{"compound": "NbOI2 (niobium oxide diiodide)", "space_group": "C2", "method": "rev-vdW-DF2", "atomic volume [Å³/atom]": 27.1}
{"compound": "GaIBr4Cl4", "space_group": "C2", "method": "rev-vdW-DF2", "magnetic moment [Bohr magnetons per atom]": 0.00}
{"compound": "Sr2YTaO6", "space_group": "I4/m", "experiment": "Sr2YTaO6 (P21/c): optical gap = 4.7 eV (at room temperature, from the onset of optical absorption)", "method": "HSE06", "calculated band gap [eV]": 5.47}
{"compound": "Li2PdAg3 intermetallic", "space_group": "P-3m1", "method": "r²SCAN", "resistivity ρ at 300 K [uOhm cm]": 3.5}
{"compound": "TiReTc intermetallic", "space_group": "P3m1", "method": "r²SCAN", "solar absorptance of a flat surface [%]": 36, "plasmonic figure of merit −ε′/ε″ at 633 nm": 0.00, "reflectance R at λ = 633 nm [%]": 62, "visible light transmittance of a film 10 nm thick [%]": 12, "reflectivity difference ΔR between polarisations at λ = 633 nm [points]": 4, "average interband ε2 from 800 to 2500 nm": 54.2}
{"compound": "Y2CoGa8 intermetallic", "space_group": "P4/mmm", "method": "r²SCAN", "current spin polarization (I_maj − I_min)/(I_maj + I_min) [%]": 0.0, "smallest unscreened plasma frequency for any polarisation direction [eV]": 3.30, "highest Drude plasma frequency along any direction [eV]": 5.72, "resistivity × mean free path (ρλ) [10⁻¹⁶ Ω m²]": 14.8, "resistivity–mean free path product along the most favorable axis [10⁻¹⁶ Ω m²]": 11.8, "ρ0λ along the worst transport axis [10⁻¹⁶ Ω m²]": 30.2}
{"compound": "InTeBr", "space_group": "Pnnm", "method": "r²SCAN+rVV10", "magnetic moment [Bohr magnetons per atom]": 0.00}
{"compound": "K4Po3", "space_group": "R-3m", "method": "r²SCAN", "electronic contribution to the dielectric constant from r2SCAN": 4.75}